With SevenNet-l3i5 (machine-learned potential), we obtain for FeCo₂Pd [P2/m] (remark: without LO-TO splitting) a highest-frequency Γ mode without LO–TO splitting of 270 cm^-1.
Calculations on Ta₂O₅ (ditantalum pentoxide) [Cmmm] (+0.8% biaxial strain parallel to (001)) with DFT-PBEsol (remark: without LO-TO splitting) yield a highest-frequency Γ mode without LO–TO splitting of 814 cm^-1.
Calculations on Cu₂O (red copper oxide) [Pn-3m] (under +4.5% shear between [001] and [110]) with PET-OMat-S (machine-learned potential) (remark: without LO-TO splitting) yield a highest-frequency Γ mode without LO–TO splitting of 636 cm^-1. As measured, unstrained Cu2O (cuprite, Pn-3m) has a highest zone-centre phonon of 605 cm⁻¹ (single crystal, infrared reflectance with Kramers-Kronig transformation).
With PBE+D3(BJ), we obtain for LiAsO₂ (lithium metaarsenite) [R-3m] (remark: without LO-TO splitting) a highest-frequency Γ mode without LO–TO splitting of 473 cm^-1.
Calculations on Ba₂SbNbTe₆ [P-3m1] with PET-MAD-S 1.6 (machine-learned potential) (remark: without LO-TO splitting) yield a highest-frequency Γ mode without LO–TO splitting of 188 cm^-1.
With DFT-r2SCAN, we obtain for rock salt yttrium monobismuthide (remark: without LO-TO splitting) a highest-frequency Γ mode without LO–TO splitting of 138 cm^-1.
Calculations on Y2Ta2O9 [C2/m] with MACE-MPA-0 (machine-learned potential) (remark: without LO-TO splitting) yield a highest-frequency Γ mode without LO–TO splitting of 906 cm^-1.
With DFT-PBE, we obtain for PbSbAsO₆ [P312] (+1% biaxial strain parallel to (0001)) (remark: without LO-TO splitting) a highest-frequency Γ mode without LO–TO splitting of 647 cm^-1.